{"formula": "SnAg3", "case": "film, in (100) orientation,, film thickness ca. 9 Å, Miller–Bravais indices {11-20} in the hexagonal parent, Cu substitution at the outermost Ag positions", "xc": "HSE06 hybrid DFT", "E_vac − EF [eV]": 4.3}
{"formula": "Pd2Pt3", "case": "film, in (110) orientation,, approx. thickness: 8 Å, orientation: {100} (parent cubic basis)", "xc": "r2SCAN meta-GGA", "E_vac − EF [eV]": 5.4}
{"formula": "Au8V(001)", "sg": "I4/mmm", "case": "4.0 Å slab", "xc": "HSE06 hybrid DFT", "remark": "not the ground state", "E_vac − EF [eV]": 5.0}
{"formula": "AgAuMg2", "case": "film, in (110) orientation,, thickness ≈ 9 Å, Cd substituted for the outermost Ag", "xc": "HSE06 hybrid DFT", "remark": "doubtful: the k-mesh, or the interpolation on it, may be too coarse", "E_vac − EF [eV]": 4.1}
{"formula": "CuRh3(11-20)", "sg": "P-6m2", "case": "4.0 Å slab", "xc": "DFT (PBEsol)", "E_vac − EF [eV]": 4.5}
{"formula": "WMo2Ge6", "sg": "Fmmm", "case": "(001) surface, 14.0 Å film", "xc": "DFT-LDA", "E_vac − EF [eV]": 4.5}
{"formula": "HfGe(001)", "sg": "Fm-3m", "case": "5.4 Å slab", "xc": "OFR2", "remark": "doubtful", "E_vac − EF [eV]": 4.4}
{"formula": "KCeSe4", "sg": "P4/nbm", "case": "(100) surface, 12.5 Å film", "xc": "EV93", "E_vac − EF [eV]": 3.5}
{"formula": "IrNb8(010)", "sg": "Fmmm", "case": "9.7 Å slab", "xc": "DFT (PBEsol)", "E_vac − EF [eV]": 4.0}
{"formula": "La2Mg6Ge3", "case": "film, in (10-10) orientation,, ~7 Å thick, indexed on the ordered crystal's axes, outermost Ge replaced by Sn", "xc": "r2SCAN meta-GGA", "E_vac − EF [eV]": 3.8}
{"formula": "1T''-VTe2", "case": "free-standing 2D crystal, 2 layers thick", "xc": "r2SCAN+D3(BJ)", "remark": "doubtful", "E_vac − EF [eV]": 5.1, "expt.": "VTe2 (P-3m1): work function 4.7 eV (film, 1 layer, (001) face, 300 K, synchrotron photoemission)"}
{"formula": "Bi2SnHg(11-20)", "sg": "R-3m", "case": "6.6 Å slab", "xc": "r2SCAN+rVV10", "remark": "doubtful", "E_vac − EF [eV]": 4.0}
{"formula": "VZr3Se8", "sg": "R-3m", "case": "free-standing 2D crystal, 2 layers thick", "xc": "HSE06+D3(BJ)", "remark": "doubtful: the run may have ended in a false, metastable or unconverged electronic or spin state", "E_vac − EF [eV]": 6.1}
{"formula": "AgMg3Ca2(10-10)", "sg": "P6_3/mmc", "case": "10.5 Å slab", "xc": "DFT (PBEsol)", "E_vac − EF [eV]": 3.1}
{"formula": "perovskite CrInO3(001)", "case": "7.7 Å slab", "xc": "DFT (PBEsol)", "remark": "not the ground state", "E_vac − EF [eV]": 4.5}
{"formula": "RhSb", "case": "film, in (001) orientation,, thickness ≈ 10 Å, Ge substituted for the outermost Sb", "xc": "r2SCAN meta-GGA", "E_vac − EF [eV]": 4.4}
{"formula": "GaAgCa2N(010)", "sg": "P2_1/m", "case": "7.2 Å slab", "xc": "DFT (PBEsol)", "E_vac − EF [eV]": 2.8}
{"formula": "NiIrCr", "case": "film, in (010) orientation,, ~8 Å thick, indexed on the ordered crystal's axes, outermost Cr replaced by W", "xc": "HISS", "E_vac − EF [eV]": 5.4}
{"formula": "Mg4La2PtPd", "sg": "Amm2", "case": "(010) surface, 4.3 Å film", "xc": "DFT (PBEsol)", "E_vac − EF [eV]": 2.8}
{"formula": "InZr2(001)", "sg": "C2/m", "case": "20.7 Å slab", "xc": "SOGGA", "E_vac − EF [eV]": 3.7}
{"formula": "Pt2Fe3", "case": "film, in (001) orientation,, ~9 Å slab cut parallel to {100} of the cubic parent structure, with Mn occupying the outermost Fe sites", "xc": "vdW-DF-cx+SOC", "E_vac − EF [eV]": 4.2}
{"formula": "CuAg4(001)", "sg": "C2/c", "case": "4.6 Å slab", "xc": "r2SCAN+rVV10", "E_vac − EF [eV]": 4.6}
{"formula": "MoTa2Zr2C5(010)", "sg": "Imm2", "case": "9.0 Å slab", "xc": "vdW-DF3-opt1", "E_vac − EF [eV]": 3.8}
{"formula": "In3Ag2(100)", "sg": "P4/mbm", "case": "11.2 Å slab", "xc": "r2SCAN meta-GGA", "E_vac − EF [eV]": 4.2}
{"formula": "Cu5Pd6Ta", "case": "film, in (010) orientation,, ~12 Å slab cut parallel to {110} of the tetragonal parent structure, with Ni occupying the outermost Cu sites", "xc": "r2SCAN meta-GGA", "remark": "doubtful", "E_vac − EF [eV]": 4.7}
{"formula": "Al6Cu3Sr2(10-10)", "sg": "P-62m", "case": "13.4 Å slab", "xc": "v2-sregTM", "E_vac − EF [eV]": 3.0}
{"formula": "CuBaSi(11-20)", "sg": "P-6m2", "case": "12.3 Å slab", "xc": "DFT-LDA", "E_vac − EF [eV]": 3.1}
{"formula": "Ti2RhSi2", "sg": "P4/mbm", "case": "(100) surface, 6.1 Å film", "xc": "optB86b-vdW", "E_vac − EF [eV]": 4.3}
{"formula": "Ti4IrRh", "sg": "P4/mmm", "case": "(101) surface, 11.6 Å film", "xc": "SG4", "E_vac − EF [eV]": 3.2}
{"formula": "Ru2Mo(110)", "sg": "C2/m", "case": "7.8 Å slab", "xc": "r2SCAN meta-GGA", "E_vac − EF [eV]": 4.1}
{"formula": "MnVZr2Ge2(001)", "sg": "P-4m2", "case": "7.1 Å slab", "xc": "DFT (PBEsol)", "E_vac − EF [eV]": 3.2}
{"formula": "Cu8AuNi2", "case": "film, in (001) orientation,, ~11 Å thick, indexed on the ordered crystal's axes, outermost Cu replaced by Li", "xc": "HSE06 hybrid DFT", "E_vac − EF [eV]": 3.1}